Computed values

compound	space group	case	theory	remark	result	experiment
TlIn	R-3m	(11-20) surface, 8.7 Å film	r2SCAN meta-GGA	-	E_vac − EF 3.69 eV	-
A-type lanthanum oxide	-	neutral oxygen vacancy (VO) (4-fold site), cell size N_atoms = 30	HSE06@PBE	-	calculated largest gap near EF 4.119 eV; calculated HOMO-LUMO energy gap ΔEHL 1.158 eV	undoped La2O3 (hexagonal, P-3m1): band gap = 5.8 eV
α-zirconium nitride bromide	-	-	PBE+D3(BJ)	-	cell length a 3.603 angstrom; unit-cell parameter b 4.108 angstrom; lattice constant c 8.667 angstrom; D_calc 4.793 g/cm^3; avg. NN distance rNN 2.345 angstrom; average layer spacing d_avg 8.667 angstrom	a = 3.581, b = 4.116, c = 8.701 Å (diffraction, on the paper's own axes)
Hf4CN2	Cmme, no. 67	neutral hafnium vacancy (VHf) (next to 4 N), cell size N_atoms = 28	DFT (PBEsol)	-	DOS within ~0.4 eV of EF 0.390 states/eV per atom	-
Li3Pb	Fm-3m, no. 225	neutral hydrogen at an interstitial site (H(i)), cell size N_atoms = 32	DFT (PBEsol)	-	largest atomic shift in the host crystal 0.158 angstrom	-
Si3GeO8	C2	-	PBE0@PBE	-	calculated largest gap near EF 7.515 eV; calculated HOMO-LUMO energy gap ΔEHL 7.515 eV	-
B20 PtGa	-	neutral gallium vacancy (VGa), cell size N_atoms = 32	DFT (PBE)	-	avg. 1NN radial relaxation around the defect (+ outward, − inward) 0.024 angstrom; largest atomic shift in the host crystal 0.115 angstrom	-
indium antimonide (InSb)	-	thin (110)-oriented layer, thickness ≈ 9 Å, P substituted for the outermost Sb	DFT (PBE)	-	ionization potential 4.88 eV	-
SnZnS2	R3m, no. 160	2D sheet, layer count 4	rev-vdW-DF2	doubtful	electron affinity χ 4.51 eV	-
Ti2HfCN2	Imm2	Fe substituting for Ti (site 2 of 2), 1 in 10	DFT (PBEsol)	-	DOS within ~0.4 eV of EF 0.357 states/eV per atom; spin polarization around the Fermi energy -1.81 %; net spin magnetisation per cell 3.302 μ_B; highest spin moment of any atom 2.759 μ_B	-
TiNbCN(110) slab	P4/mmm, no. 123	film thickness 4.4 Å	DFT (PBE)	-	surface energy 1.42 J m⁻²	-
ruthenium monosilicide (RuSi)	P212121, no. 19	substitutional aluminum impurity at the silicon site (AlSi), +1.5% biaxial strain in the (001) plane, 1/16 doping	DFT (PBEsol)	-	calculated HOMO-LUMO energy gap ΔEHL 0.000 eV	-
Li4AgInSn2	R-3m, no. 166	substitutional zinc impurity at the silver site (ZnAg), 1/4 substitution	DFT (PBE)	-	DOS within ~0.4 eV of EF 0.266 states/eV per atom	-
In3GaN4	P3m1, no. 156	-	DFT (PBEsol)	-	calculated HOMO-LUMO energy gap ΔEHL 0.000 eV	-
Ag2GaAlO4	P-3m1	Ge substituting for Ga, 1 in 4	DFT (PBE)	doubtful: it includes the strain energy of another functional's geometry	substitution energy E_sub 1.33 eV	-
CsCl-type IrGa	Pm-3m, no. 221	-	HSEsol	-	calculated bandgap 0.00 eV	-
GeSi2N4	P21/m	(010) surface, 5.9 Å film	PBE0@PBE	-	calculated bandgap 3.73 eV	-
rhombohedral bismuth(0001) slab	-	film thickness 3.8 Å	DFT (PBEsol)	-	ionization potential 4.71 eV	-
MgNiO2(11-20) slab	R-3m, no. 166	film thickness 6.0 Å	DFT (PBE)	-	highest spin moment of any atom 1.471 μ_B	-
As4S4TeSe	Imm2	-	r²SCAN+D3(BJ)	-	conduction-band effective mass 0.73 m₀	-
Sb4Se3Te3	Pm	sheet, 1 layer	r²SCAN+D3(BJ)	doubtful	ionization potential 5.62 eV	-
gold (Au)	Fm-3m, no. 225	(110) surface, film thickness 13.3 Å	revPBE	doubtful: it includes the strain energy of another functional's geometry	surface energy 1.10 J m⁻²	Au (Fm-3m): mean surface energy = 1.35 J/m²
cubic potassium antimonide	-	-	LAK	-	calculated lowest direct band-gap energy E_dir 1.862 eV	band gap = 1.4 eV (cubic, p-type)
In2AlGaP3As	Amm2, no. 38	-	r2SCAN meta-GGA	-	D_calc 4.362 g/cm^3; avg. NN distance rNN 2.438 angstrom; cell length a 4.052 angstrom; unit-cell parameter b 8.073 angstrom; lattice constant c 11.50 angstrom; average bond length from Ga to its 4 closest atoms 2.412 angstrom	-
Zr2Ni	I4/mcm, no. 140	substitutional copper impurity at the nickel site (CuNi), +1.2% equibiaxial strain parallel to (001), Cu doping level 12.5%	DFT-LDA	-	cell length a 6.444 angstrom; lattice constant c 5.030 angstrom; mean distance between the dopant and its 10 nearest neighbours 2.704 angstrom; lattice volume change on a per-atom basis 0.082 %	-
GaAlN2(010) slab	Pmc21, no. 26	film thickness 10.9 Å	DFT (PBEsol)	-	avg. NN distance rNN 1.866 angstrom; z_max − z_min of the slab's atomic positions 8.939 angstrom; separation of the closest pair of atoms 1.806 angstrom	-
tin carbide (SnC)	P63mc, no. 186	substitutional boron impurity at the carbon site (BC) (site 2 of 3), 1/24 substitution	HSE06 hybrid DFT	doubtful	calculated largest gap near EF 1.354 eV; net spin magnetisation per cell 0.000 μ_B; highest spin moment of any atom 0.000 μ_B	-
α-tungsten trioxide	P4/nmm, no. 129	-	HSE06 hybrid DFT	-	calculated largest gap near EF 1.735 eV; calculated HOMO-LUMO energy gap ΔEHL 1.735 eV	WO3 (P21/c): band gap = 2.7 eV (indirect)
Sc2GaN3	I4/mmm	(001) surface, 6.6 Å film	DFT (PBEsol)	-	ionization potential 3.47 eV	-
HfRh3	Pm-3m	(111) surface, 6.8 Å film	RPBE	-	E_vac − EF 4.60 eV	-
β-AgMgSb(100) slab	P4/nmm, no. 129	film thickness 4.5 Å	DFT (PBE)	-	electron affinity χ 3.51 eV	-
Na2Li2ScNbN4	Pm, no. 6	-	DFT (PBEsol)	-	D_calc 3.592 g/cm^3; avg. NN distance rNN 2.081 angstrom; cell length a 5.612 angstrom; unit-cell parameter b 3.204 angstrom; lattice constant c 6.524 angstrom; conventional-cell β 90.06 deg	-